Computed values

With LDA, we obtain for orthorhombic tridymite (SiO2) (space group C2221) (remark: doubtful) a hole mass (harmonic mean over directions) of 2.378 m_e. Calculations on Cd6S3SeTe2 (space group P3m1) with HSE06 yield a theoretical band gap of 0.9 eV. Calculations on TiNiSi2 (space group P4/mmm) (+2.4% uniaxial strain along [001]) with rSCAN yield a density of states within about 0.2 eV of the Fermi level of 0.474 states/eV per atom and a mean Fermi velocity of 4.382 10⁵ m/s. With PET-OMat-S (machine-learned potential), we obtain for Ag4AuCuSn2 (space group Amm2) a volume of 19 Å³ per atom. Calculations on Bi3Sb2Te5 (space group R-3m) with PET-OMAD-S (machine-learned potential) yield a lowest optical phonon at the zone centre (negative if imaginary) of 37.16 cm⁻¹. Calculations on LaF3 (space group P-3m1) (at 12 GPa) with HSE06@PBE (remark: doubtful: the result may have an error that comes from the set-up or the analysis) yield a theoretical band gap of 10.6 eV. Experimentally, LaF3 (P-3c1) at ambient pressure has a band gap of 9.7 eV. Calculations on SnO (space group Cmc21) with GGA-PBE yield a theoretical band gap of 1.3 eV. As measured, SnO (P4/nmm) has a band gap of 0.7 eV (indirect, optical absorption). With GGA-PBE, we obtain for δ-HfN (remark: without LO-TO splitting) a highest zone-center phonon frequency of 470 cm⁻¹. With LDA, we obtain for SnSb (space group P-6m2) a density of states within about 0.4 eV of the Fermi level of 0.544 states/eV per atom. With GGA-PBEsol, we obtain for HfO2 (space group C2/m) a shortest distance from Hf to another atom of 1.909 Å. With SevenNet-l3i5 (machine-learned potential), we obtain for ZrPdTe2S2 (space group P2/m) a volume of 25 Å³ per atom. Calculations on TaMoC2 (space group P4/mmm) (-2% uniaxial strain along [110]) with AM05 yield a volume of 10 Å³ per atom. With LDA, we obtain for GeBi2Sb2S7 (space group P3m1) a mean electron effective mass of 0.21 electron masses. Calculations on LaFeAl2O6 (space group P4/mmm) with MACE-MPA-0 (machine-learned potential) yield a volume of 11 Å³ per atom. With PET-OMat-S (machine-learned potential), we obtain for HfZrGe2O8 (space group P422) (remark: without LO-TO splitting) a highest zone-center phonon frequency of 762 cm⁻¹. Calculations on SnGeSi (space group P-3m1) (-2.25% uniaxial strain along [11-20], other dimensions held) with GFN1-xTB (tight binding) yield an energy relative to the unstrained cell of 4.311 meV/atom and a uniaxial stress, positive in tension of -2.348 GPa. Calculations on KLaSiS4 (space group P21/m) with r²SCAN yield a lattice constant a of 6.611 Å, a lattice constant b of 6.616 Å, a lattice constant c of 8.710 Å, a density of 3.049 g/cm³, a mean distance to the nearest neighbour of 2.391 Å and a β of the conventional cell of 107.1 °. As measured, KLaSiS4 (monoclinic) has a density of 3.127 g/cm³ (single crystal, from X-ray cell). With GGA-PBEsol, we obtain for Ba3BPO3 (space group P63/mmc) (+2% biaxial strain in the (0001) plane) a theoretical band gap of 1.2 eV. Calculations on zincblende MgSe (space group F-43m) with HSE06@PBE yield a theoretical smallest direct gap of 3.550 eV. Experimentally, it has a band gap of 4.05 eV (zinc blende, 300 K). Calculations on InB3N2As2 (space group R3m) (at 16 GPa) with LDA (remark: doubtful: so small a gap may close between the k-points) yield a theoretical band gap of 0.0 eV. Calculations on ordered MoSe0.25S1.75 (space group Cm) (+2.25% biaxial strain in the (001) plane, other dimensions held) with LDA yield a theoretical band gap of 0.8 eV. Calculations on ZrTiSi4 (space group F222) with SCAN yield a theoretical band gap of 0.0 eV. Calculations on ZrTiSe4 (space group P-4m2) (at 0.5 GPa) with PBE+D3(BJ) yield a volume of 22 Å³ per atom. In the lab, ZrTiSe4 (P2/m) at ambient pressure shows a volume of 23.13 Å³/atom (diffraction). Calculations on chalcopyrite AgAlTe2 with r²SCAN yield a melting point of 992.7 K. In the lab, it shows a melting point of 1000 K (chalcopyrite).